Computed values

At the RPBE level, Na2MoO4 (Fd-3m) shows an atomic volume of 14.8 Å³ per atom. Measurements on it find a volume of 13.50 Å³/atom (298 K, diffraction).
At the r2SCAN level, AlBAs₂ (No. 115) (pressure: 6 GPa) shows an atomic volume of 17.2 Å³ per atom.
According to PET-MAD-S 1.6 (machine-learned potential), C15 LaRh₂ (same cell size and shape as LaPt₂) has a longitudinal sound speed in the polycrystalline material of 3.955 km s⁻¹, a v_t (polycrystal) of 1.930 km s⁻¹ and a θ_D^el of 237.7 K.
At the PET-MAD-S 1.6 (machine-learned potential) level, zinc monoxide (No. 216) shows an atomic volume of 11.8 Å³ per atom. Experiment gives ZnO (P63mc) a volume of 11.90 Å³/atom (293 K, diffraction).